Calculated properties

- Sr2NbTiO6 (P4/mmm): WC density of states within about 0.2 eV of the Fermi energy 0.188 states/eV per atom
- ZrWS4 (P-6m2), +2% biaxial strain in the (0001) plane: PBE+D3(BJ) strain along the (0001) plane normal -0.629 %
- WNb3Te8 (Imm2): rev-vdW-DF2 average volume per atom 26.3 Å³/atom
- ZrTe2O8, sheet: RPBE calculated min. direct gap 2.793 eV
- SiC (Pmm2), +4.5% biaxial strain in the (100) plane: DFT-PBEsol cell parameter a 2.719 angstrom, lattice parameter b 10.44 angstrom, unit cell dimension c 4.723 angstrom, calculated density 2.979 g/cc, mean distance to the closest neighbouring atom 1.809 angstrom, shortest Si–X distance (X in the first shell) 1.832 angstrom; vs measured: unstrained SiC (phase not stated): density = 3160 kg/m³ (293 K, high purity)
- rock-salt MgS (Fm-3m): PET-OMAD-S (machine-learned potential) GH 54.18 GPa, modulus of elasticity (Hill average) 129.7 GPa, C11 144.8 GPa, C12 34.62 GPa, C44 53.58 GPa, Hill-averaged Poisson ratio 0.197
- Sr2ScNbO6 (Pmm2): DFT-PBE formation energy from the elements -3.07 eV atom⁻¹
- Mg3Zn3In4N8 (C2): DFT (r2SCAN) electron band mass 0.06 m_0
- Ti2Te3 (P-31c), -1.6% uniaxial strain along [0001]: DFT-PBEsol density of states within about 0.4 eV of the Fermi energy 0.689 states/eV per atom, E_strained − E_unstrained 1.678 meV/atom, uniaxial stress (tension positive) -1.239 GPa
- Sn3GeSSe7, sheet: hybrid DFT (HSE06) calculated E_gap 1.15 eV
- La2Sb (I4/mmm), -1% biaxial strain in the (001) plane: PET-OMat-S (machine-learned potential) average volume per atom 32.5 Å³/atom; vs measured: unstrained La2Sb (I4/mmm): volume = 32.32 Å³/atom (diffraction)
- Bi3SbTe6 (R3m), -3% biaxial strain in the (0001) plane, other dimensions held: PBE+D3(BJ) mean distance to the closest neighbouring atom 3.043 angstrom, shortest Bi–X distance (X in the first shell) 3.029 angstrom, longest Bi bond length in the first coordination shell 3.190 angstrom